{"formula": "tetragonal zirconium germanate", "sg": "I4_1/a, tetragonal", "xc": "PBE0@PBE", "theoretical band gap E_g [eV]": 6.7}
{"formula": "antiperovskite PdCo3N", "experiment": "PdCo3N (Pm-3m): ordered moment 1.2 μB (film, for Co, magnetometry)", "xc": "LDA", "density of states within about 0.2 eV of the Fermi energy [states/eV per atom]": 1.036, "electron spin polarization in an energy window around E_F [%]": -68.70, "highest spin magnetic moment among all atomic sites [μB]": 1.504}
{"formula": "CuZnI3Br", "sg": "P1", "xc": "r2SCAN+D3(BJ)", "formation energy from the elements [eV per atom]": -0.6}
{"formula": "cubic Fe2SrBaS6", "sg": "Fm-3m, cubic", "xc": "HSE06", "theoretical band gap E_g [eV]": 0.0}
{"formula": "trigonal Ti2SSeTe2", "sg": "P3m1, trigonal", "case": "on the lattice of Hf2SSeTe2", "xc": "r2SCAN+D3(BJ)", "average nearest-neighbor distance ⟨d_NN⟩ [Å]": 2.641, "Ti-site bond distance averaged over the first neighbor shell [Å]": 2.650}
{"formula": "tetragonal ZnCdGeSe4", "sg": "I-4, tetragonal", "case": "+2.4% uniaxial strain along [100]", "xc": "PBEsol", "lowest optical phonon frequency at Γ (imaginary shown as negative) [cm-1]": 61.71}
{"formula": "tetragonal ordered Si0.5Ge0.5O2", "sg": "I-4, tetragonal", "xc": "r2SCAN", "mean electronic dielectric constant ε_∞": 2.374, "static refractive index n(0) averaged over directions": 1.541, "refractive index difference n_e − n_o": 0.009}
{"formula": "cubic GaRhVTi", "sg": "F-43m, cubic", "xc": "r2SCAN+D3(BJ)", "remark": "doubtful: the gap is so narrow that the bands may be crossed or inverted", "theoretical band gap E_g [eV]": 0.1}
{"formula": "tetragonal GaIr2Zr", "sg": "I4/mmm, tetragonal", "case": "on the lattice of TiIr2Ga", "xc": "r2SCAN", "lowest optical phonon frequency at Γ (imaginary shown as negative) [cm-1]": 151.9}
{"formula": "tetragonal SnPt2Ti2Si", "sg": "P-4m2, tetragonal", "xc": "LAK", "mean atomic volume [Å³/atom]": 19}
{"formula": "CdSe", "sg": "Fm-3m", "case": "+1% biaxial strain in the (001) plane", "experiment": "unstrained CdSe (P63mc): band gap 1.8 eV (0 K)", "xc": "HSE12", "remark": "doubtful", "theoretical band gap E_g [eV]": 0.8}
{"formula": "rhombohedral GaZnAgSr", "sg": "R3m, rhombohedral", "case": "on the lattice of SrPdZnGa", "xc": "r2SCAN+rVV10", "density of states within about 0.2 eV of the Fermi energy [states/eV per atom]": 0.447, "mean Fermi velocity ⟨v_F⟩ [10⁵ m/s]": 6.236}